First-principles data

Q: What does LDA give for Ba2SrIrO6 in Fm-3m (remark: not the ground state)?
A: The net magnetic moment is 0.18 μB per atom.

Task: estimate the GGA-PBEsol result for CaAgGaSb2 in P3m1 (-0.5% biaxial strain in the (10-10) plane).
Answer: lattice constant c 7.324 Å, density 5.886 g/cm³, mean distance to the nearest neighbour 2.796 Å, shortest distance from Ga to its first shell of neighbours 2.679 Å, longest distance from Ga to its first shell of neighbours 2.812 Å and strain normal to the (10-10) plane 0.603 %

Q: What does GGA-PBEsol give for CuZn4O5 in I-4m2?
A: The net magnetic moment is 0.10 μB per atom.

Task: estimate the MACE-MPA-0 (machine-learned potential) result for Ca3MnO4 in Pm-3m.
Answer: bulk modulus 112 GPa

Q: What does LDA give for AgCuCr2Se4 in Cm ((001)-plane biaxial strain: +2%)?
A: The net magnetic moment is 0.75 μB per atom.

Q: What does GFN1-xTB (tight binding) give for spinel magnesium gallium oxide (under 1.5 GPa pressure)?
A: The volume is 10.9 Å³ per atom.

Q: What does r²SCAN give for HfSi2GeO8 in P-1?
A: The calculated band gap is 3.50 eV.

Experimentally, LiAg2Al (Fm-3m) has a volume of 15.74 Å³/atom (diffraction).
Task: estimate the r²SCAN result for LiAg2Al in Fm-3m.
Answer: volume 15.4 Å³ per atom

Experiment gives unstrained PbTiO3 (tetragonal perovskite, P4mm) a highest zone-centre phonon of 626.8 cm⁻¹ (ceramic, 300 K, unpolarised Raman).
Task: estimate the r²SCAN result for tetragonal perovskite lead(II) titanate (+2% equibiaxial strain in (001), other strain components zero) (remark: without LO-TO splitting).
Answer: highest zone-center phonon frequency 755 cm⁻¹

Task: estimate the GGA-PBE result for Zn2SnGeO6 in R3.
Answer: mean electron effective mass 0.22 electron masses

Task: estimate the GFN1-xTB (tight binding) result for ordered Sn0.1Si0.4Ge0.5 in R3m ((0001)-plane biaxial strain: +1%).
Answer: volume 24.3 Å³ per atom

Task: estimate the GGA-PBE result for CuCo2O4 (copper cobaltite) in Fd-3m ((001)-plane biaxial strain: -0.8%).
Answer: net magnetic moment 0.14 μB per atom

Q: What does SevenNet-l3i5 (machine-learned potential) give for Cd2TiO4 in Pbam (remark: without LO-TO splitting)?
A: The highest zone-center phonon frequency is 620 cm⁻¹.

Task: estimate the GGA-PBE result for Sr2PbSnO6 in P4/mmm (remark: doubtful).
Answer: density of states within about 0.2 eV of the Fermi level 0.026 states/eV per atom

Q: What does rev-vdW-DF2 give for PbZnS2 in P3m1?
A: The hole mass (harmonic mean over directions) is 0.578 m_e.

Q: What does SevenNet-0 (machine-learned potential) give for CuPTe2 in P-4m2?
A: The lowest optical phonon at the zone centre (negative if imaginary) is 50.29 cm⁻¹.

As measured, Si0.5Ge0.5 (diamond-type random alloy, Fd-3m) has a highest zone-centre phonon of 490 cm⁻¹ (film, 300 K, Raman scattering).
Q: What does GGA-PBEsol give for ordered Si0.5Ge0.5 in P-3m1 (remark: without LO-TO splitting)?
A: The highest zone-center phonon frequency is 481 cm⁻¹.

Q: What does PBE0@PBE give for GeSi3O8 in Immm?
A: The calculated band gap is 6.28 eV.

Task: estimate the HSE06@PBE result for Na2CdSnSe4 in I-42m.
Answer: calculated smallest direct gap 2.441 eV

Task: estimate the PBE+D3(BJ) result for InGa2Al2As5 in I-4m2 (+3% equibiaxial strain in (001), other strain components zero) (remark: doubtful: the gap is so narrow that the bands may be inverted).
Answer: mean electron effective mass 0.03 electron masses

Task: estimate the GGA-PBEsol result for Cs2Ge2Cl3Br3 in Cm (+2.4% biaxial strain in the (001) plane, other dimensions held).
Answer: calculated band gap 0.53 eV

Task: estimate the revTPSS result for NbNiSi in F-43m.
Answer: density of states within about 0.2 eV of the Fermi level 0.872 states/eV per atom and mean Fermi velocity 3.281 10⁵ m/s

Q: What does r²SCAN give for LuTaO4 (lutetium orthotantalate) in I-4m2?
A: The hole mass (harmonic mean over directions) is 2.550 m_e.

Task: estimate the GGA-PBE result for ordered In0.5Ga0.5Te in I222 (+1.6% equibiaxial strain in (001), other strain components zero).
Answer: mean distance to the nearest neighbour 2.931 Å, shortest distance from Te to its first shell of neighbours 2.700 Å and longest distance from Te to its first shell of neighbours 2.861 Å